Formula & Space group & System & Method & Cell volume per atom [Å³/atom] & measured \\
\hline
SnSiO4 & P63 & - & DFT-PBE & 19.8 & - \\
cubic perovskite lanthanum iron oxide & - & 2 GPa & DFT-PBE & 11.5 & LaFeO3 (Pnma) at ambient pressure: volume = 12.11 Å³/atom (diffraction) \\